Computed values

Q: What does vdW-DF-cx give for AlN₃Sc₂ (I4̄m2)?
A: The hole mass (harmonic mean over directions) is 4.553 m_e, the shear modulus (Hill average) is 52.66 GPa, the Young's modulus (Hill average) is 142.3 GPa, the elastic constant C11 is 264.9 GPa and the elastic constant C12 is 71.45 GPa.

Q: What does PET-OMat-S (machine-learned potential) give for ordered HgS₀.₁₂₅Te₀.₈₇₅ (Pmmm)?
A: The formation energy is 0.0 eV/atom.

Task: estimate the PBEsol result for AlIn₃NSb₃ (R3m) (+2.4% (0001) biaxial strain).
Answer: energy relative to the unstrained cell 8.969 meV/atom and mean in-plane stress, positive in tension 2.107 GPa

Q: What does LDA give for Ni3HgC (Pm-3m)?
A: The density of states within about 0.2 eV of the Fermi level is 0.744 states/eV per atom.

Q: What does LDA give for Pb2TiSnO6 (P4mm)?
A: The lattice constant a is 5.578 Å, the lattice constant c is 4.111 Å, the density is 8.788 g/cm³, the mean distance to the nearest neighbour is 2.036 Å, the shortest distance from Ti to its first shell of neighbours is 1.765 Å and the longest distance from Ti to its first shell of neighbours is 1.946 Å.

Task: estimate the PBE+U result for La₂Mn₂O₇ (Cmc2₁).
Answer: volume 12 Å³/atom

Task: estimate the PBEsol result for NbP (I41md) (-2.4% biaxial strain in the (100) plane, other dimensions held).
Answer: computed band gap 0.0 eV
Experimentally, unstrained NbP (non-centrosymmetric tetragonal, I41md) has a band gap of 0 eV (metallic, no gap).

Task: estimate the WC result for an isolated sheet of lead(II) selenide (remark: doubtful).
Answer: ionization potential 6.4 eV

Q: What does LDA give for B₂InN₂P (Cm)?
A: The volume is 14 Å³/atom.

Task: estimate the MACE-MPA-0 (machine-learned potential) result for Hf₂InLiO₆ (R3) (uniaxial [0001] strain of -1%).
Answer: volume 12 Å³/atom

Q: What does SevenNet-0 (machine-learned potential) give for Pb2ZrSnO6 (Pmm2)?
A: The lowest optical phonon at the zone centre (negative if imaginary) is -77.41 cm⁻¹.

Task: estimate the PET-OMAD-S (machine-learned potential) result for C₂HfTa (P4/mmm) (under 10 GPa pressure).
Answer: volume 11 Å³/atom

Q: What does PBE give for rock-salt TiN (Fm-3m)?
A: The density of states within about 0.2 eV of the Fermi level is 0.426 states/eV per atom and the mean Fermi velocity is 7.008 10⁵ m/s.

Q: What does SevenNet-l3i5 (machine-learned potential) give for BaFe₂HfO₆ (R3)?
A: The volume is 13 Å³/atom.

Task: estimate the PBE result for lanthanum monoselenide (Fm3̄m) (same cell size and shape as LaTe).
Answer: density of states within about 0.2 eV of the Fermi level 0.846 states/eV per atom and mean Fermi velocity 5.048 10⁵ m/s

Task: estimate the PBEsol result for InNbO₆Sr₂ (P4/mmm).
Answer: volume 14 Å³/atom
In the lab, InNbO6Sr2 (P21/c) shows a volume of 13.36 Å³/atom (diffraction).